stannite Cu2CdSiTe4 (space group I-42m), (100) face, 15.2 Å film by GGA-PBEsol -> electron affinity χ 4.61 eV
CuAl2AsSe2 (space group F222) by PET-OMat-S (machine-learned potential) -> average volume per atom 22.6 Å3/atom
Mg7Sn (space group I4/mmm), (100) surface, 6.7 Å film by MACE-MPA-0 (machine-learned potential) -> specific surface energy 0.64 J/m2
GaB2P3 (space group Imm2), (100) surface, 5.1 Å film by HSE -> ionisation energy 6.09 eV
Ti-Ta-Nb-Rh compound TiTaNbRh (space group P4mm), (110) face, 9.0 Å film by GGA-PBEsol -> specific surface energy 2.45 J/m2
ScTaO4 (space group P2/m), sheet, 1 layer by r2SCAN+D3(BJ) -> mean NN distance 2.004 angstrom, geometric thickness (center to center of the outermost atoms) 2.008 angstrom, a-axis length 3.134 angstrom, cell length b 5.499 angstrom
In3GaSe3S, 2D form by HISS (remark: doubtful) -> ionisation energy 6.67 eV
AlVO4 (aluminum vanadate) (space group C2/m), (001) face, 18.1 Å film by r²SCAN -> ionisation energy 7.40 eV
ReSeTe (space group P-1) by r2SCAN+D3(BJ) -> theoretical band gap 0.81 eV
Au-Al compound Au2Al (space group Cmc21), (010) face, 13.3 Å film by HSE -> theoretical band gap 0.00 eV; vs lab value: bulk Au2Al (phase not stated): band gap = 0 eV (metallic, no gap)
Pt-Cu-Zn compound Pt2CuZn (space group R-3m), point defect Va_Pt (q = 0), 36-atom cell by WC -> density of states within about 0.4 eV of the Fermi energy 0.475 states/eV per atom
Sn2Ge4Te3S3 (space group Pm) by GGA-PBEsol -> heat of formation -0.19 eV/atom
Na2CdSnO4 (sodium cadmium tin oxide) (space group P2/m) by HSE -> theoretical maximum gap around the Fermi energy 2.812 eV, theoretical electronic gap between occupied and empty levels 2.812 eV
TiNb4Ge3 (titanium niobium germanide) (space group I4/mcm) by r2SCAN+SOC -> density of states within about 0.4 eV of the Fermi energy 0.597 states/eV per atom
Mo2SSe3 (space group Pmm2), Fe substituting for Mo (site 3 of 4), 1 in 8 by rev-vdW-DF2+U (remark: doubtful: the moment doesn't fit the electron count, so bands are partly filled on this k-mesh) -> total magnetization of the cell 2.644 μ_B, maximum site-projected spin moment 3.357 μ_B
ZrNbSn (space group I4/mmm), (001) surface, 15.4 Å film by r²SCAN -> vacuum work function 3.53 eV
Rb2HgGeSe4 (space group I-4), (100) face, 11.6 Å film by HSE -> electron affinity χ 3.58 eV
Zr3SiO (space group Cmcm), point defect Pb_Zr (site 2 of 2), 8.33% Pb by HISS -> density of states within about 0.4 eV of the Fermi energy 0.363 states/eV per atom
RhCu3 (space group I4/mmm), (100) surface, 3.7 Å film by r2SCAN+SOC -> vacuum work function 4.80 eV
Sr4SnO6 (strontium tin oxide) (space group R-3c), point defect In_Sn, 1 in 4 by HSE -> theoretical maximum gap around the Fermi energy 4.059 eV, theoretical electronic gap between occupied and empty levels 0.350 eV, total magnetization of the cell 1 μ_B, maximum site-projected spin moment 0.137 μ_B
MgCd2SSe2 (space group Cm), Br substituting for Se (site 4 of 4), 1 in 12 by HSE (remark: doubtful: it includes the strain energy of another functional's geometry) -> substitution energy E_sub 1.25 eV
Hf2NbTe6 (space group C2/m) by rVV10 -> bulk modulus K 29 GPa
Ga3NP2 (space group I-4m2), point defect Ga_i (q = 0), 30-atom cell, from the pure elements by r²SCAN -> E_form 1.61 eV
molybdenum trioxide-II by rev-vdW-DF2 -> average volume per atom 12.8 Å3/atom; vs lab value: MoO3 (Pnma): volume = 12.69 Å³/atom (diffraction)
Ti-Nb-Co compound Ti2NbCo3 (space group C2/c) by HISS -> density of states within about 0.4 eV of the Fermi energy 0.277 states/eV per atom
SrAuAs (strontium gold arsenide) (space group P-6m2), (11-20) face, 8.8 Å film by GGA-PBEsol -> specific surface energy 0.85 J/m2
TiGeO4 (space group P2/c) by SCAN+rVV10 -> theoretical maximum gap around the Fermi energy 2.764 eV, theoretical electronic gap between occupied and empty levels 2.764 eV
TiRu5Si4 (titanium ruthenium silicide) (space group P4/mmm) by MACE-MPA-0 (machine-learned potential) -> heat of formation -0.68 eV/atom
InAl7PAs7 (space group Cm), point defect Va_Al (q = 0) (site 1 of 5), 32-atom cell by DFT-LDA -> theoretical maximum gap around the Fermi energy 0.850 eV, theoretical electronic gap between occupied and empty levels 0.000 eV
HfCoGe (hafnium cobalt germanide) (space group Pnma), (001) face, 14.2 Å film by GGA-PBEsol -> vacuum work function 3.82 eV
YAgZrS4 (space group Imma), Se substituting for S (next to 1 Ag, 2 Y and 1 Zr), 1 in 16 by r²SCAN -> substitution energy E_sub 0.44 eV
SiO2 (space group P1), Sb substituting for Si (site 1 of 4), 1 in 16 by GGA-PBEsol -> a-axis length 5.054 angstrom, cell length b 7.066 angstrom, c 7.083 angstrom, mean dopant–neighbour distance over the 4 closest atoms 1.968 angstrom, ΔV_atom/V_atom 1.505 %